formula  symmetry  system  functional  remark  result  measured
tetragonal Cu3SbSe4 (111)  I-42m, No. 121  -  r²SCAN  -  surface energy 0.32 J/m²  -
orthorhombic BaPdS2  Cmcm, No. 63  carriers: electrons  PBEsol, with HSE06's band energies  -  electron mobility from full matrix elements, along the best axis 38 cm²/(V s); weighted electron mobility, the mobility times the density-of-states mass to the power 3/2 11 cm²/(V s); momentum relaxation time of electrons 8 fs; size of the Seebeck coefficient with 10¹⁸ electrons per cm³, by that model 410 μV/K; acoustic phonons' share of the electrons' resistance, to the nearest 5% 5 %; electrons' density-of-states mass on HSE06's bands 0.55 mₑ  -
Cs2Sb4S7  C2/c  -  phonons at Γ and the response to a field (r2SCAN+rVV10)  -  static permittivity, as AMSET was given it 22.6; polar phonon's effective energy 20 meV  -
monoclinic ordered Na0.5Li0.5GaSi2O6  C2, No. 5  -  r²SCAN  -  bulk modulus 128 GPa  -
Gd2InSbO7  Imma  -  r²SCAN  -  density 7.60 g/cm³; energy above competing phases -17 meV/atom; cohesive energy 5.71 eV/atom  -
tetragonal cadmium thiogallate  I-4, No. 82  -  HSE06+D3  -  calculated least direct gap 3.44 eV; density 4.13 g/cm³; energy above competing phases -29 meV/atom  smallest direct gap = 3.25 eV (thiogallate, 300 K, forbidden transition, optical), density = 4.03 g/cm³ (defect chalcopyrite)
orthorhombic MnFe3O5  Cmcm, No. 63  -  r2SCAN+U with the gap of HSE06, with independent particles  -  film's extinction coefficient k at 248 nm 1.06; film's refractive index n at 248 nm 2.14  -
RhCu4  R-3m  (01-12) surface  r²SCAN  -  surface energy 1.79 J/m²  -
rhombohedral In3Se2S2  R-3m, No. 166  -  r²SCAN  -  bulk modulus 30 GPa  -
orthorhombic Sc2SeS2  Fddd, No. 70  temperature: 300, bands: hse06, carriers: holes, doping: 19  strained cells' levels (r2SCAN, without spin-orbit coupling)  -  holes' deformation potential 2.9 eV  -
orthorhombic Sc7Ni2Te2  Imm2, No. 44  -  r²SCAN  the magnetic order is undecided  largest atomic moment 0.09 μB; magnetisation 0.04 T; size of the spin polarisation at Fermi level 8 %; lead of parallel spins over the best other order 1 meV per magnetic atom  -
tetragonal ordered Mg0.5Hg0.25Cd0.25S (110)  I-42m, No. 121  -  r2SCAN+rVV10  perhaps lowered by a distortion  surface energy 0.71 J/m²  -
trigonal TiTeSe  P3m1, No. 156  -  r2SCAN+D4  -  volume 25.1 Å³ per atom  -
monoclinic ordered Mg0.8Zn0.2O  C2/m, No. 12  -  DD-RSH-CAM with spin-orbit coupling  -  calculated band gap 7.34 eV  -
orthorhombic Na2Li2B2O5  Cmcm, No. 63  -  r²SCAN  -  lattice thermal conductivity along a at 300 K by the Boltzmann equation in r2SCAN 3.82 W/(m K); lattice thermal conductivity along b at 300 K by the Boltzmann equation in r2SCAN 2.19 W/(m K); lattice thermal conductivity along c at 300 K by the Boltzmann equation in r2SCAN 2.05 W/(m K); free path beyond which half of the heat is carried at 300 K by the Boltzmann equation in r2SCAN 3.0 nm; mean lattice thermal conductivity with one isotope of each element at 300 K by the Boltzmann equation in r2SCAN 2.76 W/(m K); share of the heat-carrying phonons' scattering that is by four-phonon collisions at 300 K by the Boltzmann equation in r2SCAN 29.1 %  -
orthorhombic sodium octahydrotriborate (100)  Pmn2_1, No. 31  -  r2SCAN+rVV10  -  ionization potential 7.45 eV  -
hexagonal yttrium heptatantalate  P-6c2, No. 188  -  HSE06  -  volume 12.3 Å³ per atom  -
orthorhombic NiIr2 (013)  Immm, No. 71  ISPIN = 1  r²SCAN  -  surface energy 2.49 J/m²  -
rhombohedral Ca4ZnSe5  R3m, No. 160  -  DD-r2SCANH with spin-orbit coupling  -  excess of the least direct gap over the band gap by DD-r2SCANH 0.00 eV  -
orthorhombic Pd5Ga3  Pbam, No. 55  compare: mixture  LDA  -  volume in LDA 13.91 Å³ per atom; formation energy in LDA -0.670 eV per atom  volume = 14.35 Å³/atom (diffraction)
WC-type ruthenium monoboride  -  -  r²SCAN  -  calculated band gap 0.00 eV  -
trigonal palladium metaarsenate (10-10)  P-31m, No. 162  -  r²SCAN  -  surface energy 1.22 J/m²  -
Tm2MgGe2  P4/mbm  (201) surface  r²SCAN  -  work function 3.81 eV  -
La5Zr3N8  R-3m  -  r²SCAN  -  shear modulus 100 GPa; Young's modulus 252 GPa  -